Formula & Symmetry & System & Theory & Remark & Result & expt. \\
\hline
reaction cyclo[C(C(C)(CH2))CHCHC(CO)CHCH]* → cyclo[C(CC)CHCHC(CO)CHCH]* + CH2* on Ru(10-11) & - & - & harmonic transition-state theory on optB88-vdW//rev-vdW-DF2 & the same calculation in rev-vdW-DF2 missed its lab check on barriers & log10 k$_{fwd}$ (s⁻¹) at 200 °C 3.1; log10 k$_{fwd}$ (s⁻¹) at 300 °C 4.9; log10 k$_{fwd}$ (s⁻¹) at 400 °C 6.2; log10 of the reverse reaction rate per site in s⁻¹ at unit coverages and 300 °C 5.3 & - \\
aqueous etch step in which H2O, aided by the H$_{2}$PO$_{4}$⁻ ion, breaks the Si-O bond of the SiO$_{2}$ model cluster SiF$_{3}$-OSiH$_{3}$ & - & 3 further explicit waters, etchant at 1 mol/L, associative path & ωB97M-V/SMD//B3LYP-D4 & this method missed its lab check & free energy of the pre-reaction complex with respect to the isolated reactants at 25 °C 20.6 kJ mol⁻¹; Gibbs energy of activation Δ‡G for TS1 measured from the isolated reactants (formation of the Si-O bond, 25 °C) 30.1 kJ mol⁻¹; Gibbs free energy of the first intermediate (adduct) relative to the separated reactants at 25 °C 3.7 kJ mol⁻¹; relative free energy at 25 °C of the adduct formed as the second intermediate, with the sum of the isolated reactants set to zero -15.1 kJ mol⁻¹; G(INT3, adduct) − G(separated reactants) at 25 °C 14.5 kJ mol⁻¹; Gibbs free energy change at 25 °C on going from the separated reactants to transition state 4 (breaking of the Si-O bond) 32.8 kJ mol⁻¹ & - \\
gaseous CuCp(PF3) & - & - & PBE0-D3(BJ) & - & Cu-C bond length (central atom to ligand) 2.163 Å; Cu-P bond length (central atom to ligand) 2.044 Å; IAO partial charge of the central Cu atom 0.76 e; net atomic charge of the central copper atom by Bader partitioning 0.41 e & - \\
gas-phase dissociative ionization e⁻ + nBuOH → nPr⁺ (rearranged) + CH2OH + 2 e⁻ & - & parent molecule: 1-butanol & r2SCAN-D4//ωB97X-D3(BJ) & - & thermochemical reaction threshold ΔE(0 K) 10.49 eV & - \\
RhAl & No. 221 & - & r²SCAN & not checked against measurements & bulk ballistic conductance per unit area along [10$\bar{1}$] at 300 K 0.412 ×10¹⁵ S/m² & - \\
Al(Me-AMD)Cl$_{2}$ adsorbed on Al/Sc-terminated Al$_{3}$Sc(111) & - & Me-amd: N,N'-dimethylacetamidinate & optB88-vdW//rev-vdW-DF2 & the same calculation in rev-vdW-DF2 missed its lab check; a pose with a barely broken bond is lower; some starts fell apart, so it may be short-lived & E$_{ads}$ (negative if bound) -1.58 eV; formation energy E$_{f}$ with respect to solid aluminum and gaseous CH$_{4}$, NH$_{3}$, HCl and H$_{2}$ -0.98 eV & - \\
elementary step CH$_{3}$NH$_{2}$* → CH$_{3}$NH* + H* on the Si-terminated (210) surface of TiSi (cell with b < c < a) & - & - & RPBE//rev-vdW-DF2 & not checked against measurements & energy change of the surface reaction, each species adsorbed on its own 0.45 eV & - \\
gas-phase ligand-exchange reaction SnCl$_{4}$ + BH$_{3}$ → SnHCl$_{3}$ + BH$_{2}$Cl & - & - & r2SCAN-D4//ωB97X-D3(BJ) & not checked against measurements & Δ$_{r}$H(298 K) -32.4 kJ mol⁻¹ & - \\
ordered PbZr$_{0.5}$Ti$_{0.5}$O$_{3}$ & No. 160 & substitutional Zn on the Pb site (ZnPb), on the 3a site with 9 O neighbours at a mean 2.77 Å, in the growth that favours it most, with chemical potentials relative to the elements of -2.18 eV for Zn and -1.39 eV for Pb & r2SCAN with HSE06 band edges + a polaron self-interaction correction & not checked against measurements & defect formation energy of the +1 charge state for E$_{F}$ at the valence band edge 0.99 eV & - \\
gas-phase dissociative ionization e⁻ + AlMe2(NEtMe) → AlMe(NEtMe)⁺ + CH3 + 2 e⁻ & - & - & r2SCAN-D4//ωB97X-D3(BJ) & not checked against measurements & thermochemical reaction threshold ΔE(0 K) 9.24 eV & - \\
Si-O bond-breaking reaction of water with the borosilicate glass model SiF$_{3}$-OB(OH)$_{2}$ in aqueous solution (aided by H$_{3}$PO$_{4}$) & - & 3 further explicit waters, etchant at 1 mol/L, associative path & ωB97M-V/SMD//B3LYP-D4 & this method missed its lab check; the change with temperature is unreliable & Gibbs energy of activation at 80 °C taken as the largest increase from the reactants or any preceding minimum 55.2 kJ mol⁻¹; base-10 logarithm of the per-bond Eyring rate in s⁻¹ at 80 °C and an etchant concentration of 1 mol L⁻¹ 4.7; Gibbs energy of activation at 160 °C taken as the largest increase from the reactants or any preceding minimum 73.0 kJ mol⁻¹; base-10 logarithm of the per-bond Eyring rate in s⁻¹ at 160 °C and an etchant concentration of 1 mol L⁻¹ 4.2 & - \\
a single Ni adatom on Ni(111) under 1.5% of biaxial tension & - & - & transition-state theory on r2SCAN+rVV10 with RPBE's prefactor & not checked against measurements; only a scale, as the barrier is under 3 kT & hopping rate per path in the easiest direction at 100 °C 1.3e+11 s⁻¹; hopping rate per path in the easiest direction at 250 °C 2.9e+11 s⁻¹; hopping rate per path in the easiest direction at 400 °C 4.6e+11 s⁻¹ & - \\
oxygen vacancy (V_O) close to the interface between amorphous Al$_{2}$O$_{3}$ and amorphous InGa$_{3}$Zn$_{2}$O$_{8}$ & - & 6.3 Å into the amorphous InGa3Zn2O8 from interface 1, at a site bonded to 1 Ga + 2 In + 1 Zn & HISS & one site in one model; shallow levels aren't counted; a lower structure may be missing & stable charge state at the a-InGa$_{3}$Zn$_{2}$O$_{8}$ VBM 2 e; stable charge state at the CBM of amorphous InGa$_{3}$Zn$_{2}$O$_{8}$ 0.00 e & - \\
wurtzite BeO & No. 186 & P interstitial (P$_{\mathrm{i}}$), in the lowest form on its migration path & r²SCAN & a rival form or path lies close; not checked against measurements & trace of the relaxation volume tensor for q = -1, E$_{F}$ at the VBM 25.3 Å^3; relaxation volume (charge state -1, electron reservoir at the CBM) 17.4 Å^3 & - \\
reaction Ni(iPr-dad)* → Ni* + iPr-dad* on Ni-terminated δ-Ni2Si(100) (axes b < a < c) & - & iPr-dad: 1,4-diisopropyl-1,4-diazabutadiene & harmonic transition-state theory on rev-vdW-DF2 & this method missed its lab check on barriers; an earlier saddle may be higher & log10 k$_{fwd}$ (s⁻¹) at 200 °C 7.6; log10 k$_{fwd}$ (s⁻¹) at 300 °C 8.6; log10 k$_{fwd}$ (s⁻¹) at 400 °C 9.3; log10 of the reverse reaction rate per site in s⁻¹ at unit coverages and 300 °C 9.8 & - \\
β-phase ZrF$_{4}$(100) & - & reaction Zr(NH3)* + NH3(g) → Zr(NH3)2* at a top Zr atom (originally bonded to 6 F), 1.54 nm² cell & RPBE//r2SCAN+rVV10 & not checked against measurements & reaction energy of the ligand's uptake -0.32 eV & - \\
HfO2/SiO2 on Si(001) (model 2) & - & mean line of the regular Si atoms inside the Si in a stack & PBEsol on HSE06 geometries & one small model of the interface; the frozen core made Si's shifts 12% too large in test molecules & σ of the initial-state Si 2p core-level shifts over atoms 0.07 eV & - \\
PF3 adsorbed on Rh(211) & - & - & rev-vdW-DF2 & this method missed its lab check on binding energies & harmonic free energy of adsorption at 10 Pa and 200 °C -0.59 eV; harmonic free energy of adsorption at 10 Pa and 300 °C -0.34 eV; harmonic free energy of adsorption at 10 Pa and 400 °C -0.10 eV & - \\
hydroxylated low-quartz SiO$_{2}$(0001) with 9.7 × 10^14 cm⁻² geminal silanols, after adsorbing 1.4 × 10^14 cm⁻² HCl & - & 1.44 nm² cell & r2SCAN+rVV10 & - & modification-induced vacuum level shift, measured against the potential deep inside the slab 0.26 eV & - \\
amorphous ternary oxide containing indium and zinc in a mole ratio of 1 to 2 & - & O atom (bonded to 4 Zn; 3.53 Å from the defect) at an O vacancy holding two H (charge +2; as one H on metal and a hydroxyl; the missing O was bonded to 2 In and 2 Zn; nearest metals Zn at 1.9 Å, In at 2.0 Å, In at 2.3 Å, Zn at 3.0 Å and Zn at 3.5 Å) & r²SCAN & not checked against measurements; a learned potential made the glass; without the cell's charged background, about 0.2 eV higher per unit of positive charge; with the core hole its sign may differ & O 1s binding energy shift in the initial-state approximation, relative to the O mean in the pristine film 0.44 eV; initial-state oxygen 1s core-electron binding energy minus that of the same atom without the defect 0.06 eV & - \\
the gas-phase dissociative ionization e⁻ + GeH3(CF3) → GeH3 + CF3⁺ + 2 e⁻ & - & - & r2SCAN-D4//ωB97X-D3(BJ) & not checked against measurements & thermochemical reaction threshold ΔE(0 K) 12.14 eV & - \\
the gas-phase ligand exchange BCl3 + AlI3 → BCl2I + AlClI2 & - & - & CCSD(T)//ωB97X-D3(BJ) & not checked against measurements & Δ$_{r}$H(298 K) 15.4 kJ mol⁻¹ & - \\
wurtzite Al$_{0.75}$Sc$_{0.25}$N:Si with 6.25% cation-site substitution and 2.08% of cation sites vacant for charge compensation & - & (0001) film at +3% biaxial strain, one quasi-random Al32Sc12Si3N48 cell & r2SCAN+rVV10 & this method missed its lab check; functionals disagree widely & kt2 (electromechanical coupling) 35.2 % & - \\
single Mg adatom on free-standing graphene containing a reconstructed V2(555-777) divacancy & - & - & r2SCAN+rVV10 & this method missed its lab check & binding energy at the most stable site, relative to the free atom (positive = bound) 1.09 eV; transition-state energy for penetration relative to the free atom 4.62 eV; energy change on moving one Mg atom from the bulk to its most stable site 0.72 eV; ΔE$_{TS}$ for passing through the sheet (ref. bulk Mg) 6.43 eV; energy of the most strongly bound site measured from the adatom state on the pristine sheet -0.95 eV; transition-state energy for passing through the sheet, relative to an adatom on the pristine sheet 4.76 eV & - \\
gas-phase negative ion formation via e⁻ + AlH$_{2}$Br → AlH$_{2}$⁻ + Br & - & - & r2SCAN-D4//ωB97X-D3(BJ) & not checked against measurements & thermochemical reaction threshold ΔE(0 K) 3.45 eV & - \\
Ti(0001) with one Ti atom 4.5 Å below the surface replaced by Mo & - & - & rev-vdW-DF2 & magnetic, but relaxed without spin; run without spin, though it may be magnetic & z(Mo) − z(top atoms of clean surface) -4.51 Å; off-center displacement of Mo 0.39 Å; shortest d(Mo–Ti) 2.70 Å; Bader charge on Mo -1.77 e; largest host-lattice atomic displacement u$_{max}$ 0.22 Å & - \\
transformation of surface-bound Mo(NH)F into surface-bound Mo(HF)N on the Mo/N-terminated (001) facet of β-phase Mo$_{2}$N & - & - & rev-vdW-DF2 & the barrier may be far too high, as the path may not begin at the reactant's lowest pose & d$_{TS}$(N-H), breaking bond 1.38 Å; forming F-H bond distance at the TS 1.13 Å; magnitude of the imaginary vibrational wavenumber at the saddle point, slab kept rigid 865 cm-1; q$_{Bader}$(ads) at the TS -0.52 e; ZPE correction to the forward barrier -0.13 eV & - \\
the gas-phase reaction Ru(EtCp)Et(CO)2 → RuEt(CO)2 + EtCp & - & - & ωB97M-V//PBE0-D3(BJ) & not checked against measurements; unsure, as CCSD(T) disagrees & bond dissociation enthalpy at 298 K 364.8 kJ mol⁻¹; reaction Gibbs free energy at 298 K and 1 bar 300 kJ mol⁻¹; reaction Gibbs free energy at 500 K and 1 bar 255 kJ mol⁻¹; reaction Gibbs free energy at 700 K and 1 bar 210 kJ mol⁻¹ & - \\
gas-phase dissociation GeCl2(OEt)⁺ → GeCl(OEt)⁺ + Cl & - & - & ωB97M-V//ωB97X-D3(BJ) & not checked against measurements & ΔE$_{diss}$(0 K) 3.44 eV & - \\
adsorbed layer of PF$_{3}$ on Al-terminated RuAl(100) & - & 1.07 nm² cell & optB88-vdW//rev-vdW-DF2 & not checked against measurements & average adsorption energy per adsorbate at a coverage of 0.9 nm⁻² (negative if bound) -1.93 eV; average adsorption energy per adsorbate at a coverage of 1.9 nm⁻² (negative if bound) -1.83 eV; average adsorption energy per adsorbate at a coverage of 2.8 nm⁻² (negative if bound) -1.71 eV & - \\
Sr4Ti3O10 & Cmce & - & HSE06 on r2SCAN+rVV10 geometries & its symmetry isn't settled & calculated E$_{gap}$ 3.40 eV & Sr4Ti3O10 (I4/mmm): band gap = 3.39 eV (film, 49.3 nm, in the basal plane, ellipsometry and reflectivity) \\
amorphous TiO$_{2}$ film surface with an areal OH density of 4.1/nm² & - & MoCl5 adsorbed on a full inhibitor layer of (dimethylamino)trimethylsilane (bound by SiMe3(NMe2) + H* → SiC3H9* + C2H7N; 3.4 per nm²), 1.46 nm² cell, gas at 10 Pa & transition-state theory on r2SCAN+rVV10 & not checked against measurements; one patch of a glass that a learned potential made; with estimated vibrations & log10 θ$_{eq}$ of the intact molecule at 400 °C, neglecting reactions -9.6 & - \\